DFT (LDA) predicts that the (010) surface of InGaAs2 in Cm (8.4 Å film) (remark: doubtful: it includes the strain energy of another functional's geometry) has a surface energy γ of 0.66 J/m^2.

DFT-PBEsol predicts that Si2P2O in Cmc21, #36 has a me* of 0.46 mₑ.

PET-OMat-S (machine-learned potential) gives black orthorhombic CsPbI3 a formation energy of -1.18 eV/atom. In the lab, it shows a formation enthalpy of -538.9 kJ/mol, or -1.117 eV/atom (solution calorimetry in DMSO).

DFT-PBEsol gives Ga substituting for Sn (next to 1 Si and 3 Sn) in Sn2GeSi in R3m (1 in 14) an electronic density of states near the Fermi level (within about 0.4 eV) of 0.192 states/eV per atom.

DFT-PBEsol gives the (10-10) surface of manganese niobium phosphide (MnNbP2) in P-3m1, #164 (8.5 Å thick film) a surface energy γ of 1.79 J/m^2.

DFT-PBE predicts that the (110) surface of TaTiC2 in P4/mmm (10.9 Å film) has an electronic density of states near the Fermi level (within about 0.2 eV) of 0.321 states/eV per atom.

vdW-DF-cx gives Ba2SrCdFe2O6 in C2/m an atomic volume of 15.2 Å^3/atom.

DFT-PBEsol gives YMn6Sn2Ge4 in P-6m2 a net spin moment of 0.92 μB/atom.